First-principles data

compound  symmetry  case  functional  remark  highest phonon wavenumber at q = 0 (without LO–TO splitting) [cm^-1]  observed
BaPdAg$_2$  R$\bar{3}$m, No. 166  -  DFT (r2SCAN)  without LO-TO splitting  168  -
La$_2$TaNbSe$_8$  C2, No. 5  -  DFT (PBEsol)  without LO-TO splitting  267  -
Ba$_2$ZrTiO$_6$  Fm$\bar{3}$m, No. 225  -  DFT (PBEsol)  without LO-TO splitting  779  -
Pt$_2$Au$_3$  R$\bar{3}$m, No. 166  biaxially strained by +2% in the (0001) plane, cell otherwise fixed  EAM (force field)  without LO-TO splitting  147  -
L12 VPt$_3$  -  -1% axial strain in the [111] direction  DFT (PBEsol)  without LO-TO splitting  193  -
CGe$_2$Si$_5$  I$\bar{4}$2m, No. 121  [110]–[001] shear strain: +0.75%  DFT (r2SCAN)  without LO-TO splitting  669  -
CaBiO$_3$  R3, No. 146  -  DFT (r2SCAN)  without LO-TO splitting  591  -
titanium arsenide (TiAs)  P$\bar{6}$m2, No. 187  -2% (0001) biaxial strain  DFT (r2SCAN)  without LO-TO splitting  267  -
LiO$_8$  Cm, No. 8  -  DFT (r2SCAN)  without LO-TO splitting  1541  -
tungsten dinitride (WN$_2$)  Fd$\bar{3}$m, No. 227  -  PET-OMAD-S (machine-learned potential)  without LO-TO splitting  1205  -
AuCuIn$_4$  P4/mmm, No. 123  biaxially strained by +1% in the (110) plane, cell otherwise fixed  DFT (PBEsol)  without LO-TO splitting  159  -
In$_5$P$_3$Sb$_2$  R3m, No. 160  -  DFT (r2SCAN)  without LO-TO splitting  315  -
ZrNi$_6$Al  P4/mmm, No. 123  -  MACE-MPA-0 (machine-learned potential)  without LO-TO splitting  288  -
MgCuF$_4$  P2$_1$/c, No. 14  -  DFT (PBEsol)  without LO-TO splitting  528  -
TiZrV$_2$N$_4$  P3m1, No. 156  -  DFT (PBEsol)  without LO-TO splitting  692  -
SrPtAs$_2$  P2/m, No. 10  -  hybrid DFT (HSE06)  without LO-TO splitting  235  -
Nb$_2$Ti$_2$GeSi  P4mm, No. 99  -  MACE-MPA-0 (machine-learned potential)  without LO-TO splitting  376  -
B8 magnesium telluride  -  +1.5% (11$\bar{2}$0) biaxial strain  DFT (r2SCAN)  without LO-TO splitting  300  -
V$_2$IrC  R3m, No. 160  +0.5% axial strain in the [11$\bar{2}$0] direction  DFT (PBEsol)  without LO-TO splitting  757  -
SnGe$_5$Si$_2$  Cmm2, No. 35  +1.5% (001) biaxial strain  PET-OMat-S (machine-learned potential)  without LO-TO splitting  354  -
LaTi2AlC  P4/mmm  -  DFT (PBEsol)  without LO-TO splitting  554  -
Ba$_3$SSe$_2$  Immm, No. 71  -  PET-OMat-S (machine-learned potential)  without LO-TO splitting  172  -
ScCuS$_2$  R$\bar{3}$m, No. 166  -  HISS  without LO-TO splitting  440  -
2H-tungsten diselenide  -  -  GFN1-xTB (tight binding)  without LO-TO splitting  311  highest zone-centre phonon 310 cm⁻¹ (resonant Raman scattering)